Computed values

When Si2CGe(010) surface (Cm, monoclinic) (6.8 Å film) is calculated with DFT-LDA, the conduction band minimum below the vacuum level is 4.90 eV. When a neutral vacancy on the O sublattice (V_O) (site 4 of 4) in CaPbTi2O6 (Pmm2, orthorhombic) (30-atom cell, from the pure elements) is calculated with DFT (PBEsol), the E_f is 4.94 eV. We ran AM05 on KFe2As2(101) surface (I4/mmm, tetragonal) (3.6 Å film) and found that its WF is 4.00 eV. When CdZrN2 (R-3m, rhombohedral) is calculated with DFT (PBEsol), the formation energy is -0.82 eV atom⁻¹. When Bi3TeSe2 (P3m1, trigonal) is calculated with DFT-LDA, the theoretical energy of the lowest unoccupied state relative to the highest occupied state is 0.000 eV. In experiments on Se (P3121), the mean surface energy is 0.291 J/m² (sessile drop). When the (110) surface of Se (Pbam) (7.2 Å film) is calculated with DFT-LDA (remark: doubtful: it includes the strain energy of another functional's geometry), the specific surface energy is 0.25 J/m^2. We ran GLLB-SC on a nanosheet of ordered GeSe0.5Te0.5 (P21/m, monoclinic) (1 layer) and found that its theoretical lowest direct band-gap energy E_dir is 1.766 eV. We ran DFT (PBEsol) on Ag2Ga2Se3S (C2, monoclinic) and found that its mean bond length at the S site for 4-fold coordination is 2.388 Å and its mean bond length at the Se site for 4-fold coordination is 2.520 Å. When the (11-20) surface of BaSi2 (P6/mmm) (16.4 Å film) is calculated with PET-MAD-S 1.6 (machine-learned potential), the specific surface energy is 0.39 J/m^2. When PtNiGeSi(010) surface (P21/m, monoclinic) (5.4 Å film) is calculated with r2SCAN meta-GGA, the D(E) averaged from about 0.2 eV below to about 0.2 eV above E_F is 0.549 states/eV per atom. We ran HSE06@PBE on MgCdZn2Sn2O8 (C2/m, monoclinic) and found that its theoretical band gap E_g is 2.14 eV. When AuCu3-type LaPb3 is calculated with r2SCAN meta-GGA, the ν_H is 0.306, the polycrystalline longitudinal elastic wave velocity v_l is 2.823 km/s, the transverse acoustic velocity v_T in polycrystalline form is 1.491 km/s and the elastic Debye temperature θ_D is 159.5 K. We ran r2SCAN meta-GGA on ordered Sc0.8In0.2N(010) surface (Immm, orthorhombic) (6.8 Å film) and found that its specific surface energy is 1.26 J/m^2. We ran PET-MAD-S 1.6+D3(BJ) (machine-learned potential) on GaB2As3(100) surface (Imm2, orthorhombic) (5.4 Å film) and found that its specific surface energy is 1.18 J/m^2. When InGaAsSb (R3m, rhombohedral) is calculated with DFT (PBE), the cell parameter a is 4.385 Å, the unit cell dimension c is 21.67 Å, the mass density is 5.264 g cm⁻³, the mean nearest-neighbor separation is 2.654 Å and the shortest nearest-neighbor distance is 2.629 Å. When Te substituting for Se (Te_Se) (site 3 of 4) in MgZn4SSe4 (Cm, monoclinic) (1 in 12) is calculated with SevenNet-0 (machine-learned potential), the substitutional energy is 0.94 eV. We ran r2SCAN+D3(BJ) on a nanosheet of Hf2SnS6 (C2/m, monoclinic) (2 layers) and found that its VBM depth below vacuum is 6.89 eV. When FeNi(11-20) surface (P-6m2, hexagonal) (8.8 Å film) is calculated with vdW-DF-C09 (remark: doubtful: it includes the strain energy of another functional's geometry), the specific surface energy is 3.08 J/m^2. When NaMoO2(11-20) surface (R-3m, rhombohedral) (7.1 Å film) is calculated with DFT (PBE), the D(E) averaged from about 0.2 eV below to about 0.2 eV above E_F is 0.226 states/eV per atom. When cubic boron antimonide(110) surface (7.5 Å film) is calculated with r2SCAN+rVV10 (remark: doubtful: it includes the strain energy of another functional's geometry), the specific surface energy is 1.45 J/m^2. We ran RPBE on the (001) surface of rock-salt TiN (Fm-3m) (10.6 Å film) (remark: doubtful: it includes the strain energy of another functional's geometry) and found that its specific surface energy is 1.12 J/m^2. We ran optB86b-vdW on Mg substituting for Hg in CdHg2Te3 (C2) (1 in 8) (remark: doubtful: it includes the strain energy of another functional's geometry) and found that its substitutional energy is -1.43 eV. When Ga4TeSSe2 (P3m1) is calculated with DFT-LDA, the theoretical widest gap in the density of states around E_F is 0.423 eV and the theoretical energy of the lowest unoccupied state relative to the highest occupied state is 0.423 eV. As measured, GaAs (F-43m) has a volume of 22.59 Å³/atom (diffraction). When zincblende gallium(III) arsenide is calculated with WC, the volume per atom is 23.2 A^3/atom. In the lab, bulk SnSe (orthorhombic layered Pmcn, Pnma) shows a smallest direct gap of 1.05 eV (300 K, polarised white-light reflection/transmission). We ran WC on a nanosheet of orthorhombic tin(II) selenide (Pnma, orthorhombic) (2 layers) and found that its theoretical lowest direct band-gap energy E_dir is 0.966 eV. We ran DFT-LDA on Sb substituting for Hf (Sb_Hf) (site 1 of 2) in Hf2MoSiC4 (P3m1, trigonal) (1 in 8) (remark: doubtful: it includes the strain energy of another functional's geometry) and found that its substitutional energy is 3.96 eV. When MgYGa(10-10) surface (P-62m, hexagonal) (18.5 Å film) is calculated with r2SCAN meta-GGA, the D(E) averaged from about 0.2 eV below to about 0.2 eV above E_F is 0.468 states/eV per atom. When the (001) surface of reidite (ZrSiO4) (I41/a) (10.6 Å film) is calculated with PBE+rVV10L, the conduction band minimum below the vacuum level is 3.44 eV. As measured, Cu (Fm-3m) has a mean surface energy of 1.67 J/m² (solid-vapour, used for boundary data at 1065 C). When fcc copper(111) surface (12.3 Å film) is calculated with PET-MAD-S 1.6 (machine-learned potential), the specific surface energy is 1.59 J/m^2. When ScIn3O6 (R32, rhombohedral) is calculated with MACE-MPA-0 (machine-learned potential), the bulk modulus is 157 GPa. When Co substituting for Al (Co_Al) in WAlN2 (P3m1, trigonal) (11.1% Co) is calculated with DFT (PBEsol), the cell parameter a is 2.978 Å, the unit cell dimension c is 5.721 Å, the average bond length at the dopant site (4 nearest neighbors) is 1.844 Å and the relative change in volume per atom is -0.458 %. We ran HSE06 hybrid DFT on YSc2N3 (P2/m, monoclinic) and found that its theoretical widest gap in the density of states around E_F is 0.949 eV and its theoretical energy of the lowest unoccupied state relative to the highest occupied state is 0.949 eV.